First-principles data

1. monoclinic ZrO2 [P21/c]: GGA-PBE volume per atom 12 Å³ per atom [experiment: volume = 11.73 Å³/atom (298 K, diffraction)]
2. LiCuO2 [C2/m]: GGA-PBEsol volume per atom 9 Å³ per atom
3. β-Ag2Te [P21/c], (010)-plane biaxial strain: +1.6%: r2SCAN meta-GGA volume per atom 23 Å³ per atom [experiment: unstrained Ag2Te (P21/c): volume = 22.61 Å³/atom (diffraction)]
4. orthorhombic Sb2Se3, (100)-plane biaxial strain: +2%: r²SCAN+D3(BJ) volume per atom 28 Å³ per atom [experiment: unstrained Sb2Se3 (Pnma): volume = 27.09 Å³/atom (diffraction)]